orthorhombic MgGeN2 (Pna21), neutral N vacancy (V_N) (site 1 of 2), 32-atom supercell, elemental reference states / DFT (PBEsol) (remark: doubtful: it includes the strain energy of another functional's geometry) / defect formation enthalpy ΔH_f: 3.5 eV
SiO2 (Pna21), (100) surface, 5.1 Å film / PBE+D4 / computed smallest valence-to-conduction band gap at the same k-point: 6.758 eV [expt.: bulk SiO2 (P42/mnm): optical gap = 8.75 eV (single crystal, 290 K, optical absorption threshold)]